Calculated properties

Crystal & Space group & System & Theory & Remark & Result & observed \\
\hline
half-Heusler ThPtSn & - & - & SCAN & - & theoretical Eg (direct) 0.840 eV & - \\
ScAg4 & I4/m & at 8 GPa & rSCAN & - & density of states at the Fermi energy 0.318 states/eV per atom & - \\
ordered CuGa0.5Al0.5O2 & C2/m & under biaxial strain of -0.5% in the (001) plane & GGA-PBE & - & longest Ga bond length in the first coordination shell 2.018 Å & - \\
Ge1 Si2 & P3m1 & - & GGA-PBEsol & - & theoretical Eg 0.48 eV & - \\
Sn3Ge3N8 & Pm & +2.25% biaxial strain in the (001) plane, other dimensions held & GGA-PBEsol & - & mean nearest-neighbour distance 1.915 Å; minimum distance from Sn to its nearest neighbors 2.001 Å; longest Sn bond length in the first coordination shell 2.078 Å & - \\
Hf1 S3 Te1 W1 & P3m1 & 0.5 GPa & r2SCAN+rVV10 & - & density of states within about 0.2 eV of the Fermi energy 0.397 states/eV per atom & - \\
Ga1 Ir1 Li2 & F-43m & - & MS2 & - & volume per atom 13.1 Å³/atom & Ga1 Ir1 Li2 (Fm-3m): volume = 13.77 Å³/atom (diffraction) \\
C2 Ca1 K2 O6 & R-3m & under biaxial strain of -1% in the (0001) plane & GGA-PBE & - & energy relative to the unstrained structure 1.270 meV/atom; average of the two in-plane principal stresses (tension taken as positive) -1.223 GPa & - \\
ordered Mg0.5Cd0.25Zn0.25O & Pm & under biaxial strain of +0.8% in the (001) plane & GGA-PBEsol & doubtful & ε∞ (isotropic average) 4.199; zero-frequency electronic refractive index (directional average) 2.049 & - \\
InN & P-6m2 & - & GFN1-xTB (tight binding) & - & volume per atom 15.2 Å³/atom & InN (P63mc): volume = 15.39 Å³/atom (diffraction) \\
ordered AlP0.5Sb0.5 & R3m & under biaxial strain of +1.6% in the (0001) plane & GGA-PBEsol & - & (0001) out-of-plane strain -0.856 % & - \\
rock-salt titanium(III) nitride & - & - & r2SCAN+rVV10 & - & volume per atom 9.5 Å³/atom & volume = 9.51 Å³/atom (diffraction) \\
Bi1 Ce1 Pd1 & F-43m & - & GGA-PBE & - & volume per atom 27.0 Å³/atom & - \\
Mo1 Si4 Ti2 Zr1 & Pmmm & - & PET-MAD-S 1.6 (machine-learned potential) & - & formation enthalpy -0.38 eV atom⁻¹ & - \\
CaF2-type platinum dialuminide & - & - & optB88-vdW & - & density of states within about 0.2 eV of the Fermi energy 0.397 states/eV per atom; average electron speed at the Fermi level 9.910 10⁵ m/s & - \\
cubic caesium tin bromide & Pm-3m & - & PET-OMat-S (machine-learned potential) & - & bulk modulus K 19 GPa & - \\
KMgLaMoO6 & F-43m & - & PBE0@PBE & - & theoretical Eg (direct) 4.553 eV & - \\
Se1 Te1 Zr1 & P-6m2 & - & rev-vdW-DF2 & - & crystallographic density Dx 5.954 g/cm3; mean nearest-neighbour distance 2.820 Å; unit cell dimension a 3.780 Å; cell parameter along the c axis 13.42 Å; ⟨dNN⟩ (Zr site, 6-fold coordination) 2.820 Å & - \\
Ag1 Al1 S1 Se1 & R3m & - & GGA-PBEsol & doubtful: it includes the strain energy of another functional's geometry & formation enthalpy -0.52 eV atom⁻¹ & - \\
4H-carborundum & - & under biaxial strain of -2.4% in the (0001) plane & HSE06@PBE & - & theoretical Eg 3.00 eV & unstrained SiC (4H, P63mc): band gap = 3.27 eV (298 K) \\
S5 Se1 W3 & - & 2D slab & GLLB-SC & doubtful & hole eff. mass (directional harmonic avg.) 0.406 mₑ & - \\
Fe2 Ni2 Pd3 Pt1 & Pmm2 & under biaxial strain of +0.8% in the (001) plane & GGA-PBEsol & - & magnetic moment per atom 1.14 Bohr magnetons per atom & - \\
Bi2 O5 Sr2 & P21/c & - & GGA-PBE & - & volume per atom 18.0 Å³/atom & - \\
Ga1 Mg1 O4 Sc1 & R3m & under biaxial strain of +3% in the (10-10) plane & PET-MAD-S 1.6 (machine-learned potential) & - & volume per atom 11.6 Å³/atom & - \\